DFT results

crystal; symmetry; system; functional; remark; result; measured
Ti3Sb; Pm-3n; -; PET-OMAD-S (machine-learned potential); -; bulk elastic modulus 111 GPa; -
Ga3PAs2; I-4m2; -; PBEsol; -; V/N 22 A^3/atom; -
K4HgP2; R-3m; -; PET-OMAD-S (machine-learned potential); -; "c44 5.15 GPa; Hill-averaged Poisson ratio 0.303; vL (polycrystal) 3.133 km s⁻¹; S-wave velocity of the polycrystalline material 1.666 km s⁻¹; elastic-constant Debye temperature TD 169.9 K"; -
WMoGeSi; P3m1; -; r2SCAN; -; heat of formation 0.0 eV atom⁻¹; -
Na2HgO2; I4/mmm; -4.5% biaxial strain in the (001) plane, other dimensions held; PBEsol; -; calculated E_gap 1.5 eV; -
SnSi7; P-4m2; -; PBEsol; -; V/N 22 A^3/atom; -
VAl3; I4/mmm; on the lattice of NbAl3; r2SCAN; -; "D(E) averaged from about 0.2 eV below to about 0.2 eV above EF 0.175 states/eV per atom; mean magnitude of the group velocity on the Fermi surface 2.172 10⁵ m/s"; -
W2Al3; I4/mmm; -; r2SCAN; -; out-of-plane (c-axis) ρλ product 17.86 10⁻¹⁶ Ω m²; -
Ge5Sn; I-4m2; -; PBEsol; without LO-TO splitting; highest-frequency Γ mode without LO–TO splitting 264 cm⁻¹; -
alpha-Ta2C; P-3m1; -1.2% biaxial strain in the (0001) plane; r2SCAN; -; V/N 14 A^3/atom; unstrained Ta2C (P-3m1): volume = 13.77 Å³/atom (293 K, diffraction)
rock-salt HfN; -; -3.6% biaxial strain in the (110) plane; PBEsol; -; "mass density 14.66 g/cm3; average nearest-neighbor distance 2.170 Å; shortest bond length from Hf to its first coordination sphere 2.170 Å; largest Hf–ligand distance in the first coordination shell 2.244 Å; lattice strain perpendicular to the (110) planes 2.845 %"; unstrained HfN (Fm-3m): density = 14 g/cm³ (theoretical density)
Cu2IBr; P-4m2; -; GFN1-xTB (tight binding); -; mixing enthalpy with respect to F-43m CuBr and F-43m CuI 4.564 meV/atom; -
hexagonal ZnS; -; +0.8% biaxial strain in the (0001) plane; PBEsol; -; "cell parameter a 3.811 Å; unit cell dimension c 6.176 Å; mass density 4.166 g/cm3; average nearest-neighbor distance 2.326 Å; shortest bond length from Zn to its first coordination sphere 2.326 Å; largest Zn–ligand distance in the first coordination shell 2.329 Å"; "unstrained ZnS (hexagonal, P63mc): a = 3.822, c = 6.259 Å; unstrained ZnS (wurtzite 2H, P63mc): density = 4.09 g/cm³ (X-ray density)"
PtAg2; P-3m1; on the lattice of PtCu2; r2SCAN; -; "in-plane ρ0 × λ (⊥ c) 7.109 10⁻¹⁶ Ω m²; out-of-plane (c-axis) ρλ product 11.11 10⁻¹⁶ Ω m²"; -
cubic GaAs; -; -3% biaxial strain in the (001) plane; HSE06@PBE; -; calculated E_gap 1.4 eV; unstrained GaAs (zincblende, F-43m): band gap = 1.4 eV
HfZr2CN2; P-3m1; -; r2SCAN; -; V/N 12 A^3/atom; -